compound	symmetry	system	expt.	functional	remark	result
RbTl<sub>3</sub>V<sub>2</sub>O<sub>7</sub>	P3m1, No. 156	-	-	r²SCAN	-	crystal density 6.30 g/cm3
Na3CaTi4Si8O24	P2	-	-	r²SCAN	-	net magnetization 0.00 μ_B/atom
wurtzite indium antimonide	-	-	-	r²SCAN+rVV10	-	net magnetization 0.00 μ_B/atom
KSr<sub>3</sub>Ir<sub>8</sub>	R32, No. 155	-	-	r²SCAN	-	modulus of rigidity (G) 24 GPa; tensile modulus 66 GPa
(311)-oriented LiTb<sub>4</sub>Ni surface	F-43m, No. 216	nonmagnetic calculation	-	r²SCAN	-	surface energy per unit area 1.05 J/m²
NaLaTi2O6	Cmcm	-	-	r²SCAN	-	crystal density 5.08 g/cm3; energy above the convex hull of competing phases 15 meV/atom; E<sub>coh</sub> per atom 6.46 eV atom⁻¹
aluminum antimonide (AlSb)	P6<sub>3</sub>mc, No. 186	-	AlSb (zincblende, F-43m): formation enthalpy -50.2 kJ/mol, or -0.26 eV/atom (300 K)	r²SCAN	-	formation enthalpy -0.27 eV atom⁻¹
Ba<sub>5</sub>Ge<sub>3</sub>	P4/ncc, No. 130	-	-	GGA-PBEsol	-	formation enthalpy -0.56 eV atom⁻¹
thorium oxysulfide (ThOS)	P2<sub>1</sub>3, No. 198	-	-	r²SCAN+rVV10	-	formation enthalpy -3.30 eV atom⁻¹
CaAg<sub>2</sub>SiSe<sub>4</sub>	I222, No. 23	-	-	HSE06 with spin-orbit coupling	-	offset of the lowest direct bandgap above the fundamental bandgap (HSE06 hybrid functional with spin–orbit interaction) 0.51 eV; SOC-induced band gap narrowing (HSE06) 0.00 eV
Ba3CuV4(PO4)8	P1	-	-	r²SCAN+U	-	modulus of rigidity (G) 40 GPa; tensile modulus 99 GPa
MgMn2Cr2Te5	P63/mmc	-	-	r²SCAN	-	cell volume per atom 24.3 Å³/atom
Sn4TeS3	Pm	-	-	HSE	-	calculated electronic band gap 0.73 eV
SrMnSeO6	P312	-	-	r²SCAN+U	-	calculated electronic band gap 2.90 eV
Sr2CdS3	P2/m	-	-	G0W0 with spin-orbit coupling	-	calculated electronic band gap 3.70 eV
Sc<sub>4</sub>As<sub>3</sub>Te	Pm-3m, No. 221	H<sub>i</sub>	-	r²SCAN+rVV10	-	M<sub>tot</sub>(host cell + one H atom) − M<sub>tot</sub>(host cell) 0.00 μ_B
(210)-oriented TiCoP surface	Pnma, No. 62	slab: large	-	RPBE	-	E<sub>ads</sub>(C) from RPBE 2.26 eV; E<sub>ads</sub>(O) from RPBE -0.71 eV; RPBE adsorption energy difference E<sub>ads</sub>(C) − E<sub>ads</sub>(O) 2.97 eV
Zr<sub>5</sub>Ga<sub>2</sub>C<sub>3</sub>	R-3m, No. 166	-	-	r²SCAN	-	formation enthalpy -0.88 eV atom⁻¹
barium tantalum fluoride (BaTaF6)	R-3, no. 148	-	-	HSE	-	calculated electronic band gap 2.36 eV
YHI2	P63/mmc	-	-	r²SCAN+rVV10	-	net magnetization 0.00 μ_B/atom
Ba<sub>3</sub>Rh<sub>4</sub>Zn<sub>4</sub>	I-43m, No. 217	-	-	r²SCAN	-	modulus of rigidity (G) 32 GPa; tensile modulus 83 GPa
YAgF<sub>4</sub>	Pnma, No. 62	-	-	r²SCAN	-	cell volume per atom 13.0 Å³/atom
KScMo<sub>12</sub>S<sub>26</sub>	P-6, No. 174	-	-	r²SCAN	-	B<sub>0</sub> 27 GPa
Cs<sub>2</sub>Y<sub>2</sub>S<sub>3</sub>	R-3m, No. 166	-	-	rev-vdW-DF2	-	crystal density 4.00 g/cm3; energy above the convex hull of competing phases 49 meV/atom; density of states at the Fermi level 0.40 per eV per atom
Pd<sub>4</sub>Pt<sub>2</sub>Au<sub>3</sub>Bi	Imm2, No. 44	-	-	r²SCAN+rVV10	-	formation enthalpy -0.12 eV atom⁻¹
stannite Cu2ZnSiTe4	I-42m	(001) surface, another cut	-	r²SCAN	may be polar	surface energy per unit area 0.91 J/m²
Ta6RhGa	Pm-3	-	-	r²SCAN	-	B<sub>0</sub> 215 GPa
In<sub>3</sub>AsSe<sub>2</sub>	P3m1, No. 156	-	-	r²SCAN+rVV10	-	crystal density 5.49 g/cm3; energy above the convex hull of competing phases 30 meV/atom; E<sub>coh</sub> per atom 3.26 eV atom⁻¹
RaB<sub>2</sub>O<sub>4</sub>	R-3, No. 148	-	-	HSE	-	calculated electronic band gap 5.80 eV
barium thorate (BaThO<sub>3</sub>)	R3c, No. 161	-	BaThO3 (Pm-3m): volume 17.98 Å³/atom (diffraction)	r²SCAN+rVV10	-	cell volume per atom 18.2 Å³/atom
Ru5Os3PdPt	R3m	-	-	r²SCAN	-	B<sub>0</sub> 330 GPa
YbSiO<sub>3</sub>	C2/c, No. 15	-	-	r²SCAN	-	crystal density 6.15 g/cm3; energy above the convex hull of competing phases 47 meV/atom; E<sub>coh</sub> per atom 6.21 eV atom⁻¹